ordered In0.5Ga0.5N (space group Pmc21), start: r²SCAN
functional: G0W0 from r²SCAN
lowest direct QP gap from one-shot GW starting from r2SCAN: 1.65 eV
G₀W₀/r²SCAN gap difference E_g(direct) − E_g(fundamental): 0.00 eV
lab value: In0.5Ga0.5N (alloy, wurtzite, P63mc): band gap 1.75 eV (film, 295 K, optical absorption)

Cs2SnTe4Zn (space group I-42m), start: r²SCAN
functional: G0W0 from r²SCAN
lowest direct QP gap from one-shot GW starting from r2SCAN: 2.52 eV
G₀W₀/r²SCAN gap difference E_g(direct) − E_g(fundamental): 0.50 eV

marcasite-type FeP2 (space group Pnnm), start: r²SCAN
functional: G0W0 from r²SCAN
lowest direct QP gap from one-shot GW starting from r2SCAN: 0.93 eV

LiScTe2 (space group P-3m1), start: r²SCAN
functional: G0W0 from r²SCAN
lowest direct QP gap from one-shot GW starting from r2SCAN: 2.43 eV
G₀W₀/r²SCAN gap difference E_g(direct) − E_g(fundamental): 0.79 eV

HfW2O8 (space group P213), start: r²SCAN
functional: G0W0 from r²SCAN
lowest direct QP gap from one-shot GW starting from r2SCAN: 6.42 eV
G₀W₀/r²SCAN gap difference E_g(direct) − E_g(fundamental): 0.09 eV

Sr2Ge (space group Pnma), start: r²SCAN
functional: G0W0 from r²SCAN
lowest direct QP gap from one-shot GW starting from r2SCAN: 0.88 eV
G₀W₀/r²SCAN gap difference E_g(direct) − E_g(fundamental): 0.00 eV

zircon-type scandium vanadate, start: r²SCAN
functional: G0W0 from r²SCAN
lowest direct QP gap from one-shot GW starting from r2SCAN: 4.68 eV
G₀W₀/r²SCAN gap difference E_g(direct) − E_g(fundamental): 0.00 eV
lab value: optical gap 3.49 eV (77 K, lowest band of the luminescence excitation spectrum)

CaMg2As2 (space group P-3m1), start: r²SCAN
functional: G0W0 from r²SCAN
lowest direct QP gap from one-shot GW starting from r2SCAN: 3.13 eV
G₀W₀/r²SCAN gap difference E_g(direct) − E_g(fundamental): 0.74 eV

Na2P2Si (space group Ibam), start: r²SCAN
functional: G0W0 from r²SCAN
lowest direct QP gap from one-shot GW starting from r2SCAN: 2.47 eV
G₀W₀/r²SCAN gap difference E_g(direct) − E_g(fundamental): 0.43 eV

Ga7Sb(BF4)8 (space group I-42m), start: r²SCAN
functional: G0W0 from r²SCAN
lowest direct QP gap from one-shot GW starting from r2SCAN: 3.88 eV
G₀W₀/r²SCAN gap difference E_g(direct) − E_g(fundamental): 0.03 eV

calciotantite (CaO11Ta4), start: r²SCAN
functional: G0W0 from r²SCAN
lowest direct QP gap from one-shot GW starting from r2SCAN: 5.57 eV
G₀W₀/r²SCAN gap difference E_g(direct) − E_g(fundamental): 0.10 eV
lab value: band gap 4.4 eV (powder)

Na2GeSe3 (space group P21/c), start: r²SCAN
functional: G0W0 from r²SCAN
lowest direct QP gap from one-shot GW starting from r2SCAN: 3.32 eV
G₀W₀/r²SCAN gap difference E_g(direct) − E_g(fundamental): 0.00 eV
lab value: band gap 2.6 eV (absorption edge in optical transmission)

rhombohedral LaGaO3 (space group R-3c), start: r²SCAN
functional: G0W0 from r²SCAN
lowest direct QP gap from one-shot GW starting from r2SCAN: 6.06 eV
G₀W₀/r²SCAN gap difference E_g(direct) − E_g(fundamental): 0.11 eV
lab value: LaGaO3 (orthorhombic perovskite, Pnma): band gap 4.4 eV

Na2O (space group Fm-3m), start: r²SCAN
functional: G0W0 from r²SCAN
lowest direct QP gap from one-shot GW starting from r2SCAN: 4.53 eV
G₀W₀/r²SCAN gap difference E_g(direct) − E_g(fundamental): 0.00 eV

BiInTe3 (space group P21/m), start: r²SCAN
functional: G0W0 from r²SCAN
lowest direct QP gap from one-shot GW starting from r2SCAN: 0.78 eV
G₀W₀/r²SCAN gap difference E_g(direct) − E_g(fundamental): 0.00 eV

alpha-bismuth tantalate, start: r²SCAN
functional: G0W0 from r²SCAN
lowest direct QP gap from one-shot GW starting from r2SCAN: 4.81 eV
G₀W₀/r²SCAN gap difference E_g(direct) − E_g(fundamental): 0.05 eV
lab value: BiTaO4 (P-1): band gap 2.77 eV (powder, UV-visible diffuse reflectance)

O5Sr3Ti (space group I4/mcm), start: r²SCAN
functional: G0W0 from r²SCAN
lowest direct QP gap from one-shot GW starting from r2SCAN: 5.58 eV
G₀W₀/r²SCAN gap difference E_g(direct) − E_g(fundamental): 0.04 eV

Bi2La4O9 (space group P1), start: r²SCAN
functional: G0W0 from r²SCAN
lowest direct QP gap from one-shot GW starting from r2SCAN: 4.33 eV
G₀W₀/r²SCAN gap difference E_g(direct) − E_g(fundamental): 0.18 eV

NdOSbZn (space group P4/nmm), start: r²SCAN
functional: G0W0 from r²SCAN
remark: 4f levels left out
lowest direct QP gap from one-shot GW starting from r2SCAN: 0.94 eV
G₀W₀/r²SCAN gap difference E_g(direct) − E_g(fundamental): 0.03 eV

La2Ce2O7 (space group Fd-3m), start: r²SCAN
functional: G0W0 from r²SCAN
lowest direct QP gap from one-shot GW starting from r2SCAN: 4.49 eV
G₀W₀/r²SCAN gap difference E_g(direct) − E_g(fundamental): 0.06 eV

samarium(III) telluride (space group Pnma), start: r²SCAN
functional: G0W0 from r²SCAN
remark: 4f levels left out
lowest direct QP gap from one-shot GW starting from r2SCAN: 0.77 eV
G₀W₀/r²SCAN gap difference E_g(direct) − E_g(fundamental): 0.00 eV
lab value: band gap 0.7 eV

magnesium silicide (space group Fm-3m), start: r²SCAN
functional: G0W0 from r²SCAN
lowest direct QP gap from one-shot GW starting from r2SCAN: 2.71 eV
G₀W₀/r²SCAN gap difference E_g(direct) − E_g(fundamental): 1.88 eV
lab value: smallest direct gap 2.17 eV

BaO6SnSrZr (space group F-43m), start: r²SCAN
functional: G0W0 from r²SCAN
lowest direct QP gap from one-shot GW starting from r2SCAN: 6.63 eV
G₀W₀/r²SCAN gap difference E_g(direct) − E_g(fundamental): 0.00 eV

orthorhombic Sb2Se3 (space group Pnma), start: r²SCAN
functional: G0W0 from r²SCAN
lowest direct QP gap from one-shot GW starting from r2SCAN: 1.49 eV
G₀W₀/r²SCAN gap difference E_g(direct) − E_g(fundamental): 0.03 eV
lab value: smallest direct gap 1.17 eV (orthorhombic, 298 K)